HSE06@PBE predicts that a sheet of MoSTe (+1.5% biaxial strain in its plane) has a calculated smallest direct gap of 1.847 eV. DFT (PBEsol) predicts that ScAlN2 [P3m1, No. 156] has a static permittivity of 12. rev-vdW-DF2 predicts that Cu3Fe3SSe5 [P3m1] (+1% biaxial strain in the (0001) plane) has a net moment of 0.6 μB/atom. DFT (PBEsol) gives FeCo3 [Cmmm] (+1.5% uniaxial strain along [001]) a longest distance from Fe to its first shell of neighbours of 2.518 Å and a mean transverse strain of -0.454 %. DFT (PBE) gives Pb2ZrNbO6 [R3m, No. 160] a volume of 14 Å³/atom. SevenNet-l3i5+D3(BJ) (machine-learned potential) predicts that In2SeS [R3m, No. 160] has an elastic constant C44 of 8.04 GPa. PET-OMAD-S (machine-learned potential) predicts that VMo4 [Fmmm, No. 69] (-3% uniaxial strain along [100]) has a volume of 15 Å³/atom. PBE+D3 gives LiAuO [I4/mmm, No. 139] an elastic Debye temperature of 230.2 K. r2SCAN meta-GGA gives silica [P6222, No. 180] (remark: doubtful: it includes the strain energy of another functional's geometry) an energy relative to the P212121 structure of 5.81 meV/atom. WC predicts that MgCdTe2 [P3m1] (+1.5% biaxial strain in the (0001) plane) has a calculated band gap of 1.2 eV. DFT (PBE) gives Pb2ZrSnO6 [Amm2, No. 38] (-2.25% biaxial strain in the (100) plane) a mean electron mass of 0.29 m_e. PBE+D3(BJ) predicts that In4P3Cl3 [P-1, No. 2] (+2% biaxial strain in the (001) plane, other dimensions held) has a density of states within about 0.2 eV of the Fermi level of 0.381 states/eV per atom, an energy relative to the unstrained cell of 4.555 meV/atom and a mean in-plane stress, positive in tension of 1.493 GPa. SevenNet-l3i5 (machine-learned potential) gives FeAs4 [C2/c] (+3% biaxial strain in the (100) plane) a volume of 19 Å³/atom. DFT (PBEsol) predicts that MoHfCN [P4/mmm] (remark: without LO-TO splitting) has a top optical phonon of 587 cm-1. DFT-LDA gives beta-InSe [P63/mmc] (remark: without LO-TO splitting) a top optical phonon of 229 cm-1. Experiment gives it a highest zone-centre phonon of 226.7 cm⁻¹ (single crystal, Raman). DFT (PBEsol) gives Gd2AuSn4 [P-4m2, No. 115] (+2.4% uniaxial strain along [100]) a density of states within about 0.2 eV of the Fermi level of 0.539 states/eV per atom, a spin polarisation near the Fermi level of -21.29 %, a largest spin moment on one atom of 6.794 μB, an energy relative to the unstrained cell of 2.423 meV/atom and a uniaxial stress, positive in tension of 1.299 GPa. DFT (PBEsol) gives manganese metasilicate [R3c, No. 161] (at 2.5 GPa) a volume of 9 Å³/atom. Experimentally, MnSiO3 (P-1) at ambient pressure has a volume of 11.50 Å³/atom (diffraction). r2SCAN meta-GGA predicts that galena (lead sulfide) [Fm-3m, No. 225] has a mean electron mass of 0.17 m_e. Experiment gives PbS (Fm-3m) an electron mass of 0.16 m_e (300 K, n-type, 1-17e17 cm-3, apparent Faraday mass assuming spherical energy surfaces, Faraday rotation). WC predicts that SiIn [I-4m2, No. 119] has a density of states within about 0.2 eV of the Fermi level of 0.484 states/eV per atom and a mean Fermi velocity of 10.41 10⁵ m/s. DFT (PBEsol) gives SnSi2 [I4/mmm, No. 139] a volume of 19 Å³/atom. DFT (PBEsol) gives Si3C2Ge [Cmc21, No. 36] a lattice constant a of 3.031 Å, a lattice constant b of 20.40 Å, a lattice constant c of 5.060 Å, a density of 3.841 g/cm³ and a mean distance to the nearest neighbour of 1.974 Å. r2SCAN meta-GGA gives Ba5V5O14 [P-3m1, No. 164] a net moment of 0.2 μB/atom. Tersoff (force field) gives gallium arsenide (-0.8% biaxial strain in the (001) plane) an energy relative to the unstrained cell of 1.239 meV/atom and a mean in-plane stress, positive in tension of -1.111 GPa. EAM (force field) gives Fe2Co3Au3 [Pmmm] a shear modulus (Hill average) of 47.80 GPa and a Young's modulus (Hill average) of 130.7 GPa. DFT (PBEsol) gives MnSnBi [Fmmm, No. 69] (-2.25% biaxial strain in the (010) plane) a net moment of 1.0 μB/atom. PBE+rVV10L predicts that a sheet of P2Te2S has an ionization energy of 4.6 eV. PBE0 gives RbKBrI [P4/mmm, No. 123] (+1.2% biaxial strain in the (001) plane) a calculated smallest direct gap of 5.669 eV. r2SCAN meta-GGA gives W2GeSiO8 [Cmm2] (remark: doubtful: it includes the strain energy of another functional's geometry) an energy of formation of -2.0 eV/atom. DFT (PBE) predicts that a sheet of CdI2 has a hole mass (harmonic mean over directions) of 0.757 m_e. DFT (PBE) gives CsTiTeSe [Pmm2, No. 25] a net moment of 0.2 μB/atom. rVV10 gives WSnS4 [P3m1] (on the lattice of WSnSe4) a calculated band gap of 0.0 eV. DFT-LDA predicts that RuCoNiSi6 [P3m1, No. 156] has a density of states within about 0.2 eV of the Fermi level of 0.387 states/eV per atom.